Benchmark for CuN4S4Cl2 (Pnma)

Volume. Calculations give 18.09 Å³/atom with r²SCAN+rVV10. Experiment gives 18.84 Å³/atom (diffraction).